{"formula": "Sr₂CoBiO₆", "sg": "No. 87", "xc": "PET-OMat-S (machine-learned potential)", "average volume per atom [Å³/atom]": 13.5}
{"formula": "FeNbO₃", "sg": "No. 148", "xc": "DFT (PBEsol)", "average volume per atom [Å³/atom]": 10.8}
{"formula": "HfNb4C5", "sg": "R-3m", "xc": "DFT (r2SCAN)", "average volume per atom [Å³/atom]": 11.5}
{"formula": "Ti7Ni6", "sg": "R-3m", "case": "+0.75% biaxial strain in the (0001) plane", "xc": "PET-OMat-S (machine-learned potential)", "average volume per atom [Å³/atom]": 13.8}
{"formula": "HfZr3Ti4Ge4", "sg": "Amm2", "case": "-1.2% biaxial strain in the (010) plane", "xc": "PET-OMat-S (machine-learned potential)", "average volume per atom [Å³/atom]": 17.7}
{"formula": "Ag", "sg": "Fm-3m", "case": "-0.75% biaxial strain in the (110) plane", "measured": "unstrained Ag (Fm-3m): volume 17.05 Å³/atom (293 K, diffraction)", "xc": "MS-B86bl", "average volume per atom [Å³/atom]": 17.1}
{"formula": "MgZr₃P", "sg": "No. 221", "xc": "SCAN", "average volume per atom [Å³/atom]": 23.5}
{"formula": "Hg₃TeSe₂", "sg": "No. 36", "case": "-3% uniaxial strain along [001]", "xc": "PET-OMat-S (machine-learned potential)", "average volume per atom [Å³/atom]": 32.4}
{"formula": "Rb2PbSe2", "sg": "Ibam", "xc": "hybrid DFT (HSE06)", "average volume per atom [Å³/atom]": 40.6}
{"formula": "Pd", "sg": "Im-3m", "measured": "Pd (Fm-3m): volume 14.71 Å³/atom (diffraction)", "xc": "BEEF-vdW", "average volume per atom [Å³/atom]": 15.9}
{"formula": "BeMg₂SeTe₂", "sg": "No. 44", "case": "-2.4% biaxial strain in the (010) plane", "xc": "hybrid DFT (HSE06)", "average volume per atom [Å³/atom]": 26.3}
{"formula": "HfTiP", "sg": "No. 189", "xc": "LAK", "average volume per atom [Å³/atom]": 16.3}
{"formula": "FeCoPtMn₅", "sg": "No. 25", "xc": "PET-OMat-S (machine-learned potential)", "average volume per atom [Å³/atom]": 11.9}
{"formula": "Ag₂CdSiS₂Se₂", "sg": "No. 5", "xc": "hybrid DFT (HSE06)", "average volume per atom [Å³/atom]": 24.1}
{"formula": "Co2In", "sg": "C2/m", "xc": "MACE-MPA-0 (machine-learned potential)", "average volume per atom [Å³/atom]": 14.2}
{"formula": "GeSb₂Te₄", "sg": "No. 160", "xc": "DFT (LDA)", "average volume per atom [Å³/atom]": 30.4}
{"formula": "CdMn3Se2Te2", "sg": "R3m", "case": "at 1 GPa", "xc": "hybrid DFT (HSE06)", "remark": "not the ground state", "average volume per atom [Å³/atom]": 29.5}
{"formula": "Y4SeTe5", "sg": "C2/m", "case": "+2.4% biaxial strain in the (010) plane", "xc": "hybrid DFT (HSE06)", "average volume per atom [Å³/atom]": 35.2}
{"formula": "Ta₂NbMo₅", "sg": "No. 139", "xc": "r2SCAN+SOC", "average volume per atom [Å³/atom]": 16.4}
{"formula": "LuScMn₄C₄", "sg": "No. 22", "case": "+1.2% biaxial strain in the (001) plane", "xc": "DFT (PBEsol)", "average volume per atom [Å³/atom]": 10.8}
{"formula": "CaLa₃Se₄", "sg": "No. 65", "xc": "SevenNet-0 (machine-learned potential)", "average volume per atom [Å³/atom]": 27.9}
{"formula": "MnFe", "sg": "No. 183", "xc": "DFT (r2SCAN)", "average volume per atom [Å³/atom]": 13.5}
{"formula": "Ti2Ta5", "sg": "I4/mmm", "case": "-1.2% biaxial strain in the (100) plane", "xc": "SG4", "average volume per atom [Å³/atom]": 17.3}
{"formula": "Y4Au2InGa", "sg": "R-3m", "xc": "DFT (PBEsol)", "average volume per atom [Å³/atom]": 23.3}
{"formula": "Ga₃Sc₂In₂N₇", "sg": "No. 139", "xc": "DFT (PBEsol)", "average volume per atom [Å³/atom]": 11.0}
{"formula": "Sc₄ZrHg", "sg": "No. 123", "xc": "hybrid DFT (HSE06)", "average volume per atom [Å³/atom]": 23.9}
{"formula": "SrZrSO₆", "sg": "No. 149", "xc": "DFT (PBEsol)", "average volume per atom [Å³/atom]": 13.0}
{"formula": "HfZr2Pt2NiAl3", "sg": "Amm2", "xc": "SevenNet-l3i5 (machine-learned potential)", "average volume per atom [Å³/atom]": 17.3}
{"formula": "CO₂-III", "sg": "No. 64", "measured": "CO2 (Pa-3): volume 14.82 Å³/atom (150 K, diffraction)", "xc": "rev-vdW-DF2", "average volume per atom [Å³/atom]": 14.3}
{"formula": "Zn₇Sn", "sg": "No. 225", "xc": "DFT (r2SCAN)", "average volume per atom [Å³/atom]": 16.1}
{"formula": "Y₃CoAl₃Si₂", "sg": "No. 189", "xc": "r2SCAN+rVV10", "average volume per atom [Å³/atom]": 18.7}
{"formula": "SrCu₂F₆", "sg": "No. 12", "xc": "SevenNet-0 (machine-learned potential)", "average volume per atom [Å³/atom]": 15.2}